{"compound": "monoclinic Hf₂Co₃Ni₄", "space_group": "C2/m, monoclinic", "system": "-2.4% biaxial strain parallel to (010), zero out-of-plane strain", "method": "DFT (PBEsol)", "theoretical VBM–CBM gap [eV]": 0.00}
{"compound": "monoclinic C₄OS₅", "space_group": "Pc, monoclinic", "method": "HSE12s", "theoretical VBM–CBM gap [eV]": 2.35}
{"compound": "tetragonal lead tungstate", "space_group": "I4₁/amd, tetragonal", "method": "HSE06 hybrid DFT", "theoretical VBM–CBM gap [eV]": 4.88, "experiment": "PbWO4 (I41/a): band gap = 4.7 eV (thermoluminescence and photocurrent)"}
{"compound": "triclinic Fe₃As₂O₈", "space_group": "P1̄, triclinic", "method": "HISS", "theoretical VBM–CBM gap [eV]": 3.72}
{"compound": "orthorhombic C₃H₇NO₂Se", "space_group": "P2₁2₁2₁, orthorhombic", "method": "HSE12s", "theoretical VBM–CBM gap [eV]": 5.62}
{"compound": "rhombohedral magnesium germanium nitride", "space_group": "R3̄m, rhombohedral", "system": "+1% [11̄00] uniaxial strain, lateral dimensions fixed", "method": "DFT (PBEsol)", "theoretical VBM–CBM gap [eV]": 2.27, "experiment": "MgGeN2 (Pna21): band gap = 4.28 eV (film, optical transmittance)"}
{"compound": "SrAuSn2", "space_group": "Cmcm", "system": "+1% uniaxial strain along [100]", "method": "DFT (PBEsol)", "theoretical VBM–CBM gap [eV]": 0.00}
{"compound": "rhombohedral In₅N₂P₂Sb", "space_group": "R3m, rhombohedral", "method": "HSE06 hybrid DFT", "theoretical VBM–CBM gap [eV]": 0.00}
{"compound": "tetragonal MnBeSe₂", "space_group": "P4̄m2, tetragonal", "system": "parallel (FM) spin order", "method": "PBEsol+U", "theoretical VBM–CBM gap [eV]": 1.25}
{"compound": "monoclinic Cs₂PbCl₄", "space_group": "C2/m, monoclinic", "method": "r2SCAN meta-GGA", "theoretical VBM–CBM gap [eV]": 3.71}
{"compound": "orthorhombic RbAuSe", "space_group": "Cmcm, orthorhombic", "system": "biaxial ε∥ = +2%, (001) plane", "method": "DFT (PBEsol)", "theoretical VBM–CBM gap [eV]": 1.65}
{"compound": "Rh3IrAl4", "space_group": "P4/mmm", "system": "+2% biaxial strain in the (110) plane, other dimensions held", "method": "HSE06 hybrid DFT", "theoretical VBM–CBM gap [eV]": 0.00}